First-principles data

formula & space group & case & experimental value & method & remark & result \\
\hline
triclinic Sn3Ge5SeTe7 & P1 & neutral V_Sn (site 1 of 3), 32-atom cell, chemical potentials of the pure elements & - & r²SCAN & doubtful: it includes the strain energy of another functional's geometry & formation energy 0.06 eV \\
tetragonal NiTa2O6 & P4_2/mnm & Sn_Ni, 1-in-4 replacement & - & PBEsol+DMFT & - & largest lasting moment of a d shell in the paramagnet 1.881 μB; largest instantaneous moment of a d shell 1.922 μB \\
rhombohedral NaMnCl3 & R-3 & - & volume = 23.36 Å³/atom (diffraction) & r²SCAN & - & volume 23.2 Å³ per atom \\
tetragonal Ir4Co (110) & I4/m & 4.2 Å thin film & - & r²SCAN & doubtful & work function 5.03 eV \\
PtPdSi2 & P21/m & (010) surface, 7.1 Å film & - & r2SCAN+rVV10 & - & work function 4.92 eV \\
tetragonal Ir2ZnAl & P4/mmm & neutral Al_Zn, cell size N_atoms = 32 & - & PBEsol & - & density of states within about 0.4 eV of the Fermi level 0.264 states/eV per atom \\
tetragonal LaIr2Al2 (100) & P4/nmm & 10.7 Å thin film & - & r2SCAN+D3(BJ) & - & surface energy 1.95 J/m² \\
La2CoNiN & P4/mmm & neutral Ni vacancy, 30-atom cell, from the pure elements & - & AM05 & doubtful: it includes the strain energy of another functional's geometry & formation energy 0.14 eV \\